According to r2SCAN, Eu1 Ge1 Zn1 (space group P63/mmc, No. 194) has a magnetic moment of 2.34 μB per atom. Measurements on it find a saturation moment per atom of 2.333 μB (hexagonal ZrBeSi-type, single crystal, in a saturating field, 1.8 K, SQUID magnetometry). According to r2SCAN, Mn5 Si1 (space group P4/mmm, No. 123) has a magnetic moment of 0.00 μB per atom. According to r2SCAN+U, CsMgPuF6 (space group Imma) has a magnetic moment of 0.56 μB per atom. According to r2SCAN, In1 Mg1 Sr1 (space group P-62m, No. 189) has a magnetic moment of 0.00 μB per atom. At the r2SCAN level, Cu1 F6 Ge1 (space group P-1, No. 2) shows a magnetic moment of 0.00 μB per atom. At the r2SCAN level, Ag2 Ba1 Mg4 Zn1 (space group R-3m, No. 166) shows a magnetic moment of 0.00 μB per atom. According to r2SCAN, Cu2 O4 Zn1 (space group R3m, No. 160) has a magnetic moment of 0.00 μB per atom. According to r2SCAN+rVV10, Ce1 Cu1 K1 Te4 (space group P4/nmm, No. 129) has a magnetic moment of 0.13 μB per atom.